Simulation summary

cobalt phosphorus trisulfide (No. 12) by r2SCAN+rVV10 → spin moment of Co 2.44 μB; vs experiment: ordered moment = 3.4 μB (monoclinic layered van der Waals, for Co, neutron diffraction)